Calculated properties

1. fcc calcium: GGA-PBE volume 42.2 Å3/atom [experiment: volume = 43.93 Å³/atom (298 K, diffraction)]
2. Ni₆IrCoGe₄Si₄ (space group Pm): PET-OMat-S (machine-learned potential) volume 13.2 Å3/atom
3. SnGeSb₂SeTe₄ (space group Cm): GGA-PBEsol volume 30.1 Å3/atom
4. ZnSn₅O₆ (space group Pmm2): PBE+D3(BJ) volume 17.5 Å3/atom